Calculated properties

According to DFT (r2SCAN), VWN2 [Pmn21] has a d_max from V to its first coordination shell of 1.981 Å. At the PET-OMAD-S (machine-learned potential) level, cubic niobium carbide shows a cell volume per atom of 11.0 Å³ per atom. When NbC (Fm-3m) is measured, the volume is 11.16 Å³/atom (diffraction). According to PW91, TaVN2 [P4/mmm] (2.5 GPa) has an electronic density of states near the Fermi level (within about 0.2 eV) of 0.728 states/eV per atom and a mean magnitude of the group velocity on the Fermi surface of 4.857 10⁵ m/s. According to PET-MAD-S 1.6 (machine-learned potential), TaW2Mo3 [Pm] (+1.5% strain applied along the [100] axis) has a cell volume per atom of 16.3 Å³ per atom. At the DFT-PBE level, stannite-type copper manganese tin sulfide (+1.5% strain along the [100] axis, no transverse cell relaxation) shows a net spin moment of 0.61 Bohr magnetons per atom. Experiment gives unstrained Cu2MnSnS4 (I-42m) a saturation moment per atom of 0.5875 μB (in a saturating field, 1.4 K, vibrating-sample magnetometry). According to SCAN, lutetium tantalate [P21] has a formation enthalpy of -3.48 eV per atom. According to PET-OMat-S (machine-learned potential), a nanosheet of ordered GaSe0.25S0.75 (in-plane uniaxial ε = +1.6%, ⊥ shortest lattice translation, other dimensions kept constant) has a strain energy of 1.645 meV atom⁻¹ and a 2D uniaxial stress σ (positive in tension) of 1.105 N/m. According to DFT-PBE, kesterite CZTSe [I-4] (+2.25% shear, axes [110] and [001]) has a mean nearest-neighbor separation of 2.465 Å, a shortest bond length from Se to its first coordination sphere of 2.432 Å and a d_max from Se to its first coordination shell of 2.634 Å. At the PBE+D3(BJ) level, Hf2ZrSe4Te2 [C2/m] shows a shortest bond length from Hf to its first coordination sphere of 2.655 Å and a d_max from Hf to its first coordination shell of 2.881 Å. At the DFT (r2SCAN) level, SnSi3 [Cmcm] (on the lattice of GeSi3) shows a bulk modulus B0 of 129 GPa. At the MACE-MPA-0 (machine-learned potential) level, WTiV2O8 [P2/m] (-3% strain applied along the [001] axis) shows a strain energy of 3.789 meV atom⁻¹ and a uniaxial normal stress (compression negative) of -3.531 GPa. According to DFT-PBE, FeCr2S2Se2 [C2/m] has a length of lattice vector a of 12.66 Å, a unit cell dimension b of 3.492 Å, a c lattice constant of 6.188 Å, a crystallographic density Dx of 5.207 g cm⁻³, a mean nearest-neighbor separation of 2.437 Å and a β angle of the conventional unit cell of 117.1 °. According to DFT-PBEsol, MgPb [Pmma] (-1.5% biaxial strain in the (001) plane) has a d_max from Mg to its first coordination shell of 3.805 Å and a lattice strain perpendicular to the (001) planes of 1.092 %. According to rev-vdW-DF2, h-boron nitride [P63/mmc] (under biaxial strain of -2.4% in the (0001) plane) has an average electron effective mass of 0.52 m_e. According to GFN1-xTB (tight binding), GeSi7 [R3m] (-2% biaxial strain in the (0001) plane) has a strain energy of 10.25 meV atom⁻¹ and a mean in-plane normal stress in the tension-positive convention of -3.805 GPa. At the DFT-PBEsol level, GeZrO4 [Cmmm] (+1% strain applied along the [010] axis) shows a calculated band gap of 1.34 eV. According to DFT (r2SCAN), BiFe7O12 [Cm] has a largest local spin magnetic moment μ_spin of 4.060 Bohr magnetons. At the DFT (r2SCAN) level, MgZnTi2O6 [C2/c] shows an average nearest-neighbor distance at the 4-coordinate Ti site of 1.834 Å. At the r²SCAN+D3(BJ) level, InGa2P3 [I-4m2] (-3.6% uniaxial strain along [100]) (remark: doubtful) shows an average electron effective mass of 0.21 m_e. According to PBE+D3(BJ), 1T-titanium diselenide (+1% biaxial (0001) strain at constant perpendicular cell length) has a mean nearest-neighbor separation of 2.549 Å, a shortest bond length from Ti to its first coordination sphere of 2.549 Å and a d_max from Ti to its first coordination shell of 2.549 Å. At the DFT-PBE level, PtPdSe2S2 [P21/c] (under biaxial strain of +0.8% in the (001) plane) (remark: doubtful: it relaxed to a cell whose proportions differ from the given one's by over 8%) shows an average electron effective mass of 0.83 m_e. At the PW91 level, rock-salt scandium arsenide [Fm-3m] shows an electronic density of states near the Fermi level (within about 0.2 eV) of 0.132 states/eV per atom. According to PET-OMat-S (machine-learned potential), Ga3PAs2 [Pmm2] (+2% biaxial strain in the (100) plane) has a cell volume per atom of 23.5 Å³ per atom. At the DFT (LDA) level, GeSnO2 [Cmc21] shows an orientationally averaged effective hole mass (harmonic average) of 1.113 m_e. At the DFT-PBEsol level, HfWN2 [P-6m2] shows an electronic density of states near the Fermi level (within about 0.2 eV) of 0.323 states/eV per atom and a mean magnitude of the group velocity on the Fermi surface of 2.842 10⁵ m/s. According to PBE+D3(BJ), ordered In0.5Ga1.5O3 [R3] has a cell volume per atom of 10.8 Å³ per atom. According to DFT-PBEsol, GeSi3C3Sn [P3m1] (-0.5% uniaxial strain along [1-100]) has a length of lattice vector a of 3.340 Å, a crystallographic density Dx of 4.657 g cm⁻³, a mean nearest-neighbor separation of 1.962 Å and a d_max from Ge to its first coordination shell of 2.290 Å. At the hybrid DFT (HSE06) level, ordered Ga0.5Al0.5N [P3m1] (+1% biaxial (0001) strain at constant perpendicular cell length) shows a calculated Eg (direct) of 3.994 eV. At the DFT (r2SCAN) level, hexagonal diamond silicon [P63/mmc] shows a calculated Eg (direct) of 1.352 eV. Experiment gives Si (Fd-3m) a smallest direct gap of 3.4 eV (300 K). At the DFT-PBEsol level, ordered Hf0.4Ti0.6N [C2/m] (under biaxial strain of -2.4% in the (001) plane) shows a cell volume per atom of 9.9 Å³ per atom. According to rVV10+SOC, PbSb2Te4 [I-4m2] has a calculated band gap of 0.00 eV. According to DFT-PBEsol, Ga3AlPSb3 [Cm] (remark: doubtful: it includes the strain energy of another functional's geometry) has a formation enthalpy of -0.16 eV per atom.